A-type yttrium oxide in P-3m1, -2.4% uniaxial strain along [1-100] / HSE06 / cell parameter a 3.596 Å / c-axis lattice parameter 5.869 Å / crystal density 5.592 g/cc / mean nearest-neighbour (NN) spacing 2.238 Å / minimum distance from Y to its nearest neighbors 2.184 Å / longest center-to-vertex distance in the Y coordination polyhedron 2.613 Å [observed: unstrained Y2O3 (cubic, Ia-3): density = 5.03 g/cm³ (X-ray density)]
CH3Cl in P21/c, at 2 GPa / HSE06+D3(BJ) / average electron effective mass 1.59 m₀
tantalum aluminum carbide Ta5AlC2 in P-6m2 / MVS / electronic density of states near the Fermi level (within about 0.2 eV) 0.416 states/eV per atom
strontium zirconium nitride Sr2Zr2N5 in P4/mmm / r2SCAN / B0 116 GPa
SnCdAg2Se3Te in Cm / PBEsol / lowest optical phonon frequency at Γ (imaginary shown as negative) 26.32 cm⁻¹
Y3CuSe6 in P-1 / r2SCAN / longest center-to-vertex distance in the Y coordination polyhedron 3.037 Å
Ta3W2 in I4/mmm / EAM (force field) / volume 17.0 A^3/atom
Co-Pd-Ni compound Co5Pd4Ni in P3m1, -2% uniaxial strain along [1-100] / r2SCAN / net magnetization 1.16 μB per atom
vanadium molybdenum selenide V2MoSe6 in P-1, P-1 order / HSE06+D3(BJ) (remark: doubtful: it includes the strain energy of another functional's geometry) / energy difference ΔE with respect to the C2/m ordered configuration 30.59 meV per atom
C16H11IO in P1, at 2 GPa / LDA / computed band-gap energy 1.71 eV
sodium lead tantalum oxide NaPb4Ta3O12 in Im-3m, on the lattice of NaBa4Ta3O12 / HSE06 / mean nearest-neighbour (NN) spacing 2.171 Å / average of the 12 shortest interatomic distances from the Pb site 2.929 Å
Ru-Co-Cu compound Ru2Co2Cu in I4mm / PBEsol / formation energy per atom 0.20 eV per atom
Ga3AlN2As2 in Pm / r2SCAN / electronic density of states near the Fermi level (within about 0.2 eV) 0.022 states/eV per atom
C8H6O4S2W in P-1, at 2 GPa / r²SCAN0 / computed lowest direct band-gap energy E_dir 3.186 eV
Zr-Fe-Bi compound Zr6FeBi2 in P-62m / PBEsol / volume 21.4 A^3/atom
Rh-Au compound RhAu4 in Immm / vdW-DF-cx / electronic density of states near the Fermi level (within about 0.2 eV) 0.844 states/eV per atom
Sc8ZrP6 in R-3, at 1.5 GPa / PBEsol / C33 77.86 GPa / C44 70.43 GPa / Poisson's ratio νH in the Hill approximation 0.260 / aggregate compressional wave velocity VP 6.162 km s⁻¹ / polycrystalline transverse sound velocity 3.511 km s⁻¹ / θD from elastic constants 432.2 K
SiGeO4 in Cmmm / PBEsol / harmonic mean of the directional hole effective masses 1.254 m₀
Sr2GePtO6 in Fm-3m / PET-OMAD-S (machine-learned potential) / lowest optical phonon frequency at Γ (imaginary shown as negative) -202.4 cm⁻¹
YGaN2 in C2/m / TASK / computed lowest direct band-gap energy E_dir 2.836 eV
Na3ScCl6 in R-3 / PET-OMAD-S+D3(BJ) (machine-learned potential) / Voigt–Reuss–Hill shear modulus 11.32 GPa / VRH Young's modulus 29.76 GPa / C11 38.90 GPa / C12 18.43 GPa / C13 21.44 GPa / C33 41.17 GPa
Ag2BeGeO4 in I-4 / HSE06 / computed lowest direct band-gap energy E_dir 2.519 eV / harmonic mean of the directional hole effective masses 2.541 m₀
tetragonal triuranium silicide, +2.4% biaxial strain in the (100) plane / PBEsol / volume 19.0 A^3/atom [observed: unstrained U3Si (I4/mcm): volume = 19.77 Å³/atom (diffraction)]
calcium cobalt silver silicide CaCoAgSi2 in I-4m2 / HSE06 / net magnetization 0.39 μB per atom
silver nickelate in C2/c / PBEsol / volume 11.2 A^3/atom [observed: AgNiO2 (R-3m): volume = 11.45 Å³/atom (diffraction)]
magnesium aluminum boride MgAl2B6 in P6/mmm / SCAN / volume 8.7 A^3/atom
GeSi6C7 in Imm2 / PET-OMat-S (machine-learned potential) / Voigt–Reuss–Hill shear modulus 176.5 GPa / VRH Young's modulus 409.5 GPa / Poisson's ratio νH in the Hill approximation 0.160 / empirical Vickers hardness estimate 26.65 GPa / aggregate compressional wave velocity VP 11.00 km s⁻¹ / polycrystalline transverse sound velocity 6.999 km s⁻¹
tungsten molybdenum selenide W2MoSe6 in P-6m2, +1.5% biaxial strain in the (0001) plane / LDA / computed band-gap energy 0.88 eV
La3Ru2Ge3 in C2/m / r²SCAN+D3(BJ) / formation energy per atom -0.68 eV per atom
V-Mo compound V2Mo5 in C2/m / LDA / electronic density of states near the Fermi level (within about 0.2 eV) 0.577 states/eV per atom
AmRbO2F2 in R-3m / r2SCAN / net magnetization 0.67 μB per atom
Nb-W-Co-Al compound NbW2CoAl2 in Pmma / MS-B86bl / computed band-gap energy 0.00 eV